compound & symmetry & case & theory & remark & result & experiment \\
\hline
ordered In$_{0.5}$Ga$_{0.5}$Te & R3m, no. 160 & - & HSE06@PBE & - & theoretical minimum direct band gap 0.585 eV & - \\
HfNbCN & P21/m & - & PBEsol & - & electronic density of states near the Fermi level (within about 0.4 eV) 0.322 states/eV per atom; ΔE vs. R3m order -4.924 meV per atom & - \\
ordered Cs$_{0.5}$Li$_{0.5}$TaO$_{3}$ & Fm$\bar{3}$m, no. 225 & - & SevenNet-l3i5 (machine-learned potential) & - & volume per atom 13.3 Å3/atom & - \\
NiCoSi$_{4}$ & R$\bar{3}$m, no. 166 & fixed RuCoSi$_{4}$ cell & PBE & - & theoretical band gap 0.00 eV & - \\
Fe$_{2}$CoNi & P4/mmm, no. 123 & under 2.5 GPa pressure & MEAM (force field) & doubtful: it relaxed to a cell whose proportions differ from the given one's by over 8% & volume per atom 11.5 Å3/atom & - \\
TaMnFe & Amm2, no. 38 & uniaxially strained by -3% along [100], zero transverse strain & PBEsol & - & net magnetic moment μ 0.03 μB/atom & - \\
cubic K2SiF6 & Fm-3m & +1.6% uniaxial strain along [001] & PBE+D3 & - & effective mass of electrons 0.57 m_0 & - \\
HgSrN & P42/mmc & - & PW91 & - & electronic density of states near the Fermi level (within about 0.2 eV) 0.304 states/eV per atom & - \\
pyrochlore lutetium hafnate & Fd$\bar{3}$m, no. 227 & - & r²SCAN & - & lattice constant a 10.36 Å; density ρ 9.774 g/cm³; average nearest-neighbor distance ⟨d$_{NN}$⟩ 2.111 Å & Lu2Hf2O7 (disordered fluorite, Fm-3m): density = 9.4 g/cm³ (approximate value) \\
dhcp gold & - & - & vdW-DF2 & - & electronic density of states near the Fermi level (within about 0.2 eV) 0.291 states/eV per atom & - \\
GeTi$_{3}$O$_{8}$ & C2/m, no. 12 & - & PET-MAD-S 1.6+D3(BJ) (machine-learned potential) & - & volume per atom 10.1 Å3/atom & - \\
ordered AuInSe$_{0.5}$S$_{1.5}$ & C2, no. 5 & - & PBEsol & - & G$_{VRH}$ 14.58 GPa; E$_{Hill}$ 38.15 GPa; ν$_{VRH}$ 0.308; polycrystalline P-wave velocity 2.745 km s⁻¹; speed of sound (shear waves, polycrystal) 1.447 km s⁻¹ & - \\
Ta$_{4}$WN$_{5}$ & P$\bar{6}$m2, no. 187 & uniaxial strain ∥ [0001]: +1% & LAK & - & electronic density of states near the Fermi level (within about 0.2 eV) 0.231 states/eV per atom & - \\
NaBaZrNbO$_{6}$ & F$\bar{4}$3m, no. 216 & - & SevenNet-l3i5 (machine-learned potential) & - & volume per atom 14.2 Å3/atom & - \\
Ti$_{4}$Mo$_{2}$CN & P$\bar{3}$m1, no. 164 & - & PBE & - & electronic density of states near the Fermi level (within about 0.2 eV) 0.911 states/eV per atom & - \\
Cu$_{2}$CdTiTe$_{4}$ & I$\bar{4}$2m, no. 121 & uniaxial strain ∥ [110]: +0.5% & PBE & - & lattice constant a 6.225 Å; lattice parameter c 12.26 Å; density ρ 5.575 g/cm³; average nearest-neighbor distance ⟨d$_{NN}$⟩ 2.650 Å; shortest Cd nearest-neighbour distance 2.868 Å; first-shell Cd bond distance (max.) 2.869 Å & - \\
NiSi & Fm-3m & - & PBEsol & - & electronic density of states near the Fermi level (within about 0.2 eV) 0.588 states/eV per atom; avg. Fermi velocity v$_{F}$ 7.947 10⁵ m/s & - \\
GaAlO$_{3}$ & R3c, no. 161 & uniaxial strain ∥ [0001]: -3% & HSE06@PBE & - & theoretical minimum direct band gap 5.340 eV & GaAlO3 (alloy, R-3c): band gap = 6.45 eV (film, XPS energy-loss onset) \\
ordered Ba$_{0.5}$Sr$_{0.5}$Zr$_{0.5}$Hf$_{0.5}$O$_{3}$ & F$\bar{4}$3m, no. 216 & - & PBEsol & doubtful & directionally averaged hole effective mass (harmonic mean) 1.217 m_0 & - \\
hexagonal boron nitride & - & uniaxially strained by +3% along [11$\bar{2}$0], zero transverse strain & GFN1-xTB (tight binding) & - & strain-induced change in total energy 20.50 meV per atom; uniaxial stress (tension positive) 23.14 GPa & - \\
K$_{2}$EuIn$_{7}$ & Cmcm, no. 63 & - & PBE+U & - & lattice constant a 5.111 Å; unit-cell edge length b 12.11 Å; lattice parameter c 20.14 Å & - \\
MnZnS2 & Cm & - & PET-OMat-S (machine-learned potential) & - & volume per atom 21.2 Å3/atom & - \\
NaCaP & P$\bar{6}$2m, no. 189 & - & r²SCAN & - & effective mass of electrons 0.32 m_0 & - \\
ZrCrN2 & P-3m1 & - & PW91 & not the ground state & net magnetic moment μ 0.60 μB/atom & - \\